Computed values

Calculations on TiTa2Nb3N6 in P3m1 with PET-OMat-S (machine-learned potential) yield a frequency of the lowest Γ-point optical mode (negative values denote imaginary frequencies) of 70.33 cm-1.

With TM, we obtain for V4ZnAlN2 in P-6m2 (remark: doubtful: the cell isn't fully relaxed) a formation enthalpy of -0.77 eV/atom.

With vdW-DF, we obtain for Na2LaTlI6 in R3 (at 1 GPa) a mean atomic volume of 43.3 Å³ per atom.

With optPBE-vdW, we obtain for LuAg2 in I4/mmm a bulk resistivity × MFP, basal plane of 15.14 10⁻¹⁶ Ω m² and a ρλ product along [001] of 16.91 10⁻¹⁶ Ω m².

With HSE06, we obtain for rock-salt BeS (remark: doubtful: it includes the strain energy of another functional's geometry) a total energy per atom referenced to the wurtzite (B4) structure of 597.2 meV atom⁻¹.

With r²SCAN, we obtain for Nb2CN in Pmma a unit-cell parameter a of 5.453 Å, a unit cell dimension b of 3.046 Å, a c lattice constant of 5.253 Å, a ρ_calc of 8.063 g/cm3 and an average nearest-neighbor distance of 2.217 Å.

Calculations on ordered MgSe0.75Te0.25 in Cm with HSE06 yield a computed energy gap of 2.92 eV.

Calculations on Au6Ag in P4/mmm with PBEsol yield a D(E) averaged from about 0.2 eV below to about 0.2 eV above E_F of 0.250 states/eV per atom, an isotropic shear modulus μ (Hill approximation) of 35.00 GPa, a Hill-averaged Young's modulus of 97.23 GPa, a C11 of 171.6 GPa, a C12 of 141.7 GPa and a C13 of 128.7 GPa.

Calculations on W4GaGeC2 in P-6m2 with r²SCAN yield a D(E) averaged from about 0.2 eV below to about 0.2 eV above E_F of 0.442 states/eV per atom.

With GLLB-SC, we obtain for KLiCu2Br4 in I222 (+1% uniaxial strain along [010], other dimensions held) a computed minimum direct energy gap of 5.070 eV.

With HSE06, we obtain for CuAgSn in P4/nmm a computed energy gap of 0.00 eV.

With PBEsol, we obtain for NaAgHgSiTe4 in I-4 (remark: doubtful: two programs disagree under PBEsol) a hole effective mass m_h* harmonically averaged over directions of 0.386 m0.

With r²SCAN, we obtain for ordered Hg0.5Zn0.5Se in P-4m2 an isotropic average of the lattice thermal conductivity tensor at 300 K of 1.838 W/m-K, a phonon thermal conductivity κ_ph in the plane normal to c at 300 K of 2.084 W/m-K, a lattice thermal conductivity in the c direction at 300 K of 1.345 W/m-K and an isotropic average of the lattice thermal conductivity tensor at 300 K in the absence of isotopic disorder of 1.853 W/m-K.

Calculations on ordered WS1.5Te0.5 in Pm with rVV10 yield a maximum zone-centre phonon frequency ω_max of the modelled cell of 391.1 cm-1.

Calculations on wurtzite CdS in P63mc (under uniaxial strain of -1% in the [0001] direction) with PBEsol (remark: doubtful) yield a direction-averaged optical dielectric constant of 6.249 and a long-wavelength refractive index n_∞ averaged over polarisation directions of 2.500. Experimentally, unstrained CdS (wurtzite, P63mc) has an electronic permittivity of 5.2 (averaged) and a refractive index of 2.529.

Calculations on Sc2Ti2O7 in C2/m with PBEsol yield a frequency of the lowest Γ-point optical mode (negative values denote imaginary frequencies) of 96.30 cm-1.

Calculations on Al4ZnGa in P4/mmm (in the unit cell of Mg4ZnGa) with HSE06 yield a computed energy gap of 0.00 eV.

Calculations on Ti7Mo in P4/mmm with MS-B86bl yield a mean atomic volume of 16.9 Å³ per atom.

With r2SCAN+SOC, we obtain for NbHf5C6 in P-3m1 a D(E) averaged from about 0.4 eV below to about 0.4 eV above E_F of 0.192 states/eV per atom.

Calculations on BiGaAlAs3 in C2221 with LDA yield a D(E) averaged from about 0.4 eV below to about 0.4 eV above E_F of 0.248 states/eV per atom.

With r²SCAN, we obtain for HgCd5S3Se3 in P3m1 a formation enthalpy of -0.69 eV/atom.

Calculations on Sr2Ag in I4/mcm with optB88-vdW (remark: doubtful: it includes the strain energy of another functional's geometry) yield a formation enthalpy of -0.25 eV/atom.

With HSE12s, we obtain for rhombohedral NiF3 in R-3c a computed energy gap of 0.00 eV.

With rSCAN, we obtain for Fe7Pd in R-3m a magnetization M of 2.47 μB per atom.

Calculations on Rh2As in Fm-3m with r²SCAN (remark: without LO-TO splitting) yield a highest phonon wavenumber at q = 0 (without LO–TO splitting) of 243 cm-1.

Calculations on ZrGeO4 in Cmmm with DD-PBE0 yield a computed energy gap of 3.56 eV.

Calculations on Cd3S2Te in I-4m2 with revPBE0 yield a maximum zone-centre phonon frequency ω_max of the modelled cell of 269.9 cm-1.

With MS0, we obtain for CsLiHgF6 in P312 a formation enthalpy of -1.76 eV/atom.

Calculations on NaIn2I3 in Immm (under biaxial strain of -3% in the (010) plane) with HSE06 yield a computed energy gap of 1.97 eV.

Calculations on LaMo2Si2C in P4/mmm with HSE12s yield a D(E) averaged from about 0.2 eV below to about 0.2 eV above E_F of 0.327 states/eV per atom.

Calculations on GaAt3 in C2/m with rVV10 yield a mean atomic volume of 39.7 Å³ per atom.

Calculations on Ag3AsO4 in P-43n with PBEsol yield a computed energy gap of 0.00 eV. Experiment gives Ag3AsO4 (P-43n) a band gap of 1.55 eV (powder, diffuse reflectance).